- zinc-blende BeSe: r²SCAN bulk modulus B 80 GPa; vs experimental value: bulk modulus 92 GPa (zincblende)
- otavite (CdCO₃) (R3̄c, no. 167): r²SCAN bulk modulus B 106 GPa; vs experimental value: bulk modulus 98 GPa (powder, 295 K, X-ray P-V data to 7.3 GPa)
- LiTi₂S₄ (Fd3̄m, no. 227): PBE bulk modulus B 63 GPa
- MnIn₂SnP₄ (I4̄, no. 82): r²SCAN bulk modulus B 66 GPa
- Ca2Au2ZnAs (Pmc21), no spin: r²SCAN bulk modulus B 68 GPa
- RuCuZn2 (Fm-3m): r²SCAN bulk modulus B 173 GPa
- CoNi₄B₅ (Cmcm, no. 63): r²SCAN bulk modulus B 287 GPa
- Mg₃In (R3̄m, no. 166): PBE bulk modulus B 39 GPa
- Cr₂MnN (C222₁, no. 20): r²SCAN bulk modulus B 83 GPa
- A15 Zr₃Au: r²SCAN bulk modulus B 124 GPa
- YTiGe (P4/nmm, no. 129): r²SCAN bulk modulus B 92 GPa
- NiAs-type CuSn (P63/mmc): r²SCAN bulk modulus B 90 GPa
- ZrCo2Al5 (I4/mmm): r²SCAN bulk modulus B 132 GPa
- AgHg2AlS4 (I-42m): r2SCAN+rVV10 bulk modulus B 66 GPa
- ScNbAl4 (F-43m): r²SCAN bulk modulus B 122 GPa
- BaZn2SnSb (P4/nmm): r²SCAN bulk modulus B 49 GPa
- Yb₂InGe₂ (P4/mbm, no. 127): r²SCAN bulk modulus B 62 GPa
- Tl₂UO₄ (Pbam, no. 55): r²SCAN bulk modulus B 43 GPa
- LiV₃Os₄ (Im3̄m, no. 229): r²SCAN bulk modulus B 284 GPa
- RbNbO₂ (P6₃/mmc, no. 194): r2SCAN+rVV10 bulk modulus B 154 GPa
- LaNi₂Al₃ (Cmcm, no. 63): PBE bulk modulus B 98 GPa
- LaIr₃ (R3̄m, no. 166): PBE bulk modulus B 185 GPa
- GdNiGa (P6̄2m, no. 189): r²SCAN bulk modulus B 98 GPa
- FeGaF₆ (R3̄, no. 148): r²SCAN bulk modulus B 34 GPa
- Na₂PbO₃ (Immm, no. 71): r²SCAN bulk modulus B 84 GPa
- Zr2N2S (P-3m1): r²SCAN bulk modulus B 168 GPa
- Li2SiTeO6 (R3): r2SCAN+rVV10 bulk modulus B 108 GPa
- ZnVP2O7 (P21/c): r2SCAN+U bulk modulus B 130 GPa
- Ta4AlC3 (P63/mmc): r²SCAN bulk modulus B 249 GPa; vs experimental value: bulk modulus 261 GPa (powder, anvil cell compression)
- PbZrO₄ (I4₁/a, no. 88): r²SCAN bulk modulus B 172 GPa
- NaF₂(BF₄) (P1̄, no. 2): r²SCAN bulk modulus B 22 GPa
- W₄CrGaB₂ (I4/mcm, no. 140), no spin: r²SCAN bulk modulus B 302 GPa